1. Cs₂Ni₃S₄ (Fddd): r2SCAN+rVV10 volume 24 Å³ per atom
2. Cs2HgF4 (I4/mmm): r2SCAN+rVV10 crystallographic density D_x 5.91 g/cm3, E_hull (compound itself excluded from the hull) -16 meV per atom, cohesive energy of the solid 3.29 eV per atom
3. La10Ni2Sb5 (Amm2), no spin: r2SCAN volume 32 Å³ per atom
4. Mn₄Ni₂In (P4/mmm): r2SCAN total magnetic moment per atom 0.0 Bohr magnetons per atom
5. RbFeO₃ (P6₃/mmc): r2SCAN+U crystallographic density D_x 4.13 g/cm3
6. LiCo₂TeO₆ (Fdd2): r2SCAN+U formation energy from the elements -1.4 eV per atom
7. K₂CoO₂ (Ibam): r2SCAN formation energy from the elements -1.3 eV per atom
8. SrPtH₂ (R3̄m): HSE06 formation energy from the elements -0.7 eV per atom
9. Ag₂VO₄ (P1̄), pH: 7: a Pourbaix diagram (r2SCAN, with tabulated energies of ions and oxides) ΔG_pbx (pH 7, 1.23 V) 0.08 eV per atom, proportion of atoms other than O and H forming aqueous or gaseous species at 1.23 V and pH 7 100 %, volume of oxygen-bearing solid decomposition products relative to the original volume at 1.23 V and pH 7 0.0
10. MgNiMn₂O₆ (R3): PBE volume 10 Å³ per atom
11. ZrTiN₂Cl₂ (Pmm2): PBE calculated smallest valence-to-conduction band separation at the same k-point 1.01 eV
12. Li₂MnTeSe (I2₁2₁2₁): r2SCAN maximum on-site magnetic moment 4.25 μ_B, net magnetization 0.00 T, lowest energy among non-FM spin configurations, referenced to FM -80.8 meV per magnetic atom
13. AgVF₇ (P2₁): r2SCAN+U maximum on-site magnetic moment 0.48 μ_B, net magnetization 0.00 T, lowest energy among non-FM spin configurations, referenced to FM -54.3 meV per magnetic atom
14. Na₃TaTe₄ (P4̄3m): G0W0 with the Bethe-Salpeter equation (from r2SCAN) lowest zero-momentum exciton energy E_X (G0W0/BSE) 2.18 eV, lowest singlet exciton binding energy based on G0W0 quasiparticle energies 1.84 eV
15. CaMgSiO₄·H₂O (Cc): r2SCAN+rVV10 crystallographic density D_x 2.74 g/cm3, E_hull (compound itself excluded from the hull) 20 meV per atom, cohesive energy of the solid 5.37 eV per atom
16. MgThO3 (Pnma), no spin: r2SCAN+U shear modulus G 84.2 GPa, Young's modulus E 213 GPa